{"formula": "rhombohedral Cr2S3", "sg": "R-3", "xc": "DFT (r2SCAN)", "remark": "without LO-TO splitting", "highest optical phonon frequency at Γ [cm^-1]": 364, "experimental value": "highest zone-centre phonon 363.5 cm⁻¹ (powder, Raman)"}
{"formula": "Mn6AuGaC2", "sg": "P4/mmm", "xc": "DFT (PBE)", "remark": "without LO-TO splitting", "highest optical phonon frequency at Γ [cm^-1]": 660}
{"formula": "NbP", "sg": "I41md", "case": "under biaxial strain of +1.5% in the (001) plane", "xc": "PET-OMat-S (machine-learned potential)", "remark": "without LO-TO splitting", "highest optical phonon frequency at Γ [cm^-1]": 359, "experimental value": "unstrained NbP (non-centrosymmetric body-centred tetragonal (NbAs type), I41md): highest zone-centre phonon 389.2 cm⁻¹ (single crystal, 300 K, polarized micro-Raman)"}
{"formula": "cubic Ag2O", "sg": "Pn-3m", "case": "under biaxial strain of +0.8% in the (001) plane", "xc": "DFT-LDA", "remark": "without LO-TO splitting", "highest optical phonon frequency at Γ [cm^-1]": 601, "experimental value": "unstrained Ag2O (Pn-3m): highest zone-centre phonon 540 cm⁻¹ (powder, 300 K, far-infrared absorption)"}
{"formula": "InBNP", "sg": "P3m1", "xc": "PBE+D3(BJ)", "remark": "without LO-TO splitting", "highest optical phonon frequency at Γ [cm^-1]": 793}
{"formula": "K4AgAuBiSb", "sg": "Cm", "xc": "SevenNet-0 (machine-learned potential)", "remark": "without LO-TO splitting", "highest optical phonon frequency at Γ [cm^-1]": 170}
{"formula": "Sc2AlN3", "sg": "I4/mmm", "xc": "DFT (PBEsol)", "remark": "without LO-TO splitting", "highest optical phonon frequency at Γ [cm^-1]": 710}
{"formula": "Al2PAs", "sg": "R3m", "case": "-1.5% uniaxial strain along [11-20]", "xc": "DFT (PBE)", "remark": "without LO-TO splitting", "highest optical phonon frequency at Γ [cm^-1]": 410}
{"formula": "ordered HgS0.5Se0.5", "sg": "P3m1", "case": "under uniaxial strain of +2% in the [0001] direction, other dimensions fixed", "xc": "DFT (r2SCAN)", "remark": "without LO-TO splitting", "highest optical phonon frequency at Γ [cm^-1]": 231}
{"formula": "2H-CuAlO2", "sg": "P63/mmc", "case": "-1.2% biaxial strain in the (0001) plane", "xc": "DFT (PBE)", "remark": "without LO-TO splitting", "highest optical phonon frequency at Γ [cm^-1]": 827, "experimental value": "unstrained CuAlO2 (delafossite, R-3m): highest zone-centre phonon 767 cm⁻¹ (powder, Raman spectroscopy)"}
{"formula": "CuAgO", "sg": "F-43m", "xc": "SevenNet-0 (machine-learned potential)", "remark": "without LO-TO splitting", "highest optical phonon frequency at Γ [cm^-1]": 163}
{"formula": "Mg2PdAg", "sg": "P4/mmm", "case": "under biaxial strain of +3.6% in the (110) plane", "xc": "DFT (PBEsol)", "remark": "without LO-TO splitting", "highest optical phonon frequency at Γ [cm^-1]": 265}
{"formula": "Cd7Sb", "sg": "P4/mmm", "xc": "MACE-MPA-0 (machine-learned potential)", "remark": "without LO-TO splitting", "highest optical phonon frequency at Γ [cm^-1]": 106}
{"formula": "KCaZrNbO6", "sg": "F-43m", "xc": "SevenNet-l3i5 (machine-learned potential)", "remark": "without LO-TO splitting", "highest optical phonon frequency at Γ [cm^-1]": 865}
{"formula": "PbGe2Si3N8", "sg": "Pm", "xc": "DFT (PBEsol)", "remark": "without LO-TO splitting", "highest optical phonon frequency at Γ [cm^-1]": 963}
{"formula": "ordered Sn0.5Si0.5O2", "sg": "Cmmm", "xc": "rigid-ion Morse (force field)", "remark": "without LO-TO splitting", "highest optical phonon frequency at Γ [cm^-1]": 939}